DFT results

Rb2UF6 (space group P-62m) / GGA-PBEsol / atomic volume 16.5 Å³ per atom [observed: Rb2UF6 (Cmcm): volume 17.70 Å³/atom (diffraction)]
orthorhombic Ru3Pd3Al5Ge (space group Cmm2, orthorhombic) / AM05 / near-Fermi-level density of states (DOS, window half-width ≈ 0.4 eV) 0.260 states/eV per atom